Calculated properties

According to r²SCAN, TiAu4 [I4/m] has a theoretical density of 16.32 g/cm³, an energy relative to the most stable decomposition products of -11 meV per atom, a cohesive energy of the solid of 3.95 eV atom⁻¹ and a DOS(E_F) of 0.37 per eV per atom.
At the r²SCAN level, LaTi2N2 [Immm] shows a largest atomic magnetic moment of 0.18 μ_B, a magnetisation μ_0M of 0.00 T, a magnitude of the spin polarisation P at the Fermi energy of 0.00 % and a magnetic energy difference ΔE = E_other − E_FM (lowest-energy other order) of -20 meV per magnetic atom.
At the r²SCAN+U level, CaNiO3 [P6322] shows a bulk modulus of 121 GPa.
According to r²SCAN, Mg31WC48 [Cm] has a net magnetization of 0.00 μB/atom.
At the r²SCAN level, iron titanium oxide (Fe3TiO8) [Immm, #71] shows a cell volume per atom of 10.0 Å^3/atom.
At the HSE06 level, Mg2GeSiN4 [Pc, #7] shows a net magnetization of 0.00 μB/atom.
According to r²SCAN+rVV10, the (111) surface of Na2TlSb [Fm-3m] has a surface formation energy of 0.41 J/m^2.
According to r²SCAN+rVV10, the (121) surface plane of YScO3 (yttrium scandate) [Pnma, #62] has a surface formation energy of 1.56 J/m^2.
At the r²SCAN+rVV10 level, CaCoOTe [P63mc, #186] shows a shear modulus of 27 GPa and an E of 71 GPa.
According to r²SCAN, CaMgSi2N4 [I-4, #82] has a shear modulus of 86 GPa and an E of 218 GPa.
At the HSE06 with spin-orbit coupling where it matters, averaged at 300 K, over all directions level, LaGeS3 [P21/c] shows a HSE06 mean hole effective mass m_h* of 1.11 m₀.
At the r²SCAN level, potassium mercury oxide (K2HgO2) [I4/mmm, #139] shows a cell volume per atom of 21.2 Å^3/atom. Measurements on it find a volume of 21.42 Å³/atom (diffraction).